Computed values

With PBEsol, we obtain for Ba$_{4}$Hf$_{3}$ZrS$_{12}$ [P$\bar{1}$, #2] (ε_[001] = -3%, uniaxial) a volume of 23.6 Å³ per atom.
With SevenNet-l3i5 (machine-learned potential), we obtain for Rb$_{3}$TiF$_{7}$ [P4/mbm, #127] a volume of 18.9 Å³ per atom. As measured, it has a volume of 18.28 Å³/atom (diffraction).
With r2SCAN, we obtain for Al$_{4}$P$_{3}$As [P$\bar{4}$m2, #115] a volume of 21.1 Å³ per atom.
With CHGNet 0.3.0 (machine-learned potential), we obtain for hexagonal gallium phosphide (ε_[11$\bar{2}$0] = +0.8%, uniaxial) a volume of 20.8 Å³ per atom. When unstrained GaP (F-43m) is measured, the volume is 20.24 Å³/atom (diffraction).
Calculations on PbHgSeTe [R3m] with PBE yield a volume of 39.3 Å³ per atom.
Calculations on Ni3Sn4 [C2/m] (at 6 GPa) with PBE yield a volume of 17.4 Å³ per atom. Experiment gives Ni3Sn4 (C2/m) at ambient pressure a volume of 17.86 Å³/atom (diffraction).
With MACE-MPA-0 (machine-learned potential), we obtain for ScIn$_{2}$GaO$_{6}$ [R3, #146] (ε$_{biax}$ = -3% in the (0001) plane) a volume of 11.6 Å³ per atom.
With PW91, we obtain for CsVMo$_{2}$O$_{8}$ [P$\bar{3}$m1, #164] (at 8 GPa) a volume of 16.1 Å³ per atom. Experimentally, CsVMo2O8 (P-3m1) at ambient pressure has a volume of 18.45 Å³/atom (diffraction).